Calculated properties

1. trigonal Zn5CdSeTe5 [P3m1], biaxially strained by +0.8% in the (11-20) plane: DFT (PBEsol) calculated band-gap energy 0.3 eV
2. trigonal MoWS2Se2 [P3m1], biaxially strained by +1% in the (0001) plane: PBE+D3(BJ) calculated band-gap energy 0.6 eV [lab value: MoWS2Se2 (alloy, P63/mmc): optical gap 1.74 eV (nanostructure, UV-Vis absorbance)]
3. B2PN [P-4m2]: r2SCAN meta-GGA hole effective mass (harmonic mean over directions) 0.275 mₑ
4. PbCaSb4O12 [P-31m], +1% uniaxial strain along [1-100]: DFT (PBEsol) energy relative to the unstrained structure 0.609 meV/atom, σ (uniaxial, tension positive) 1.656 GPa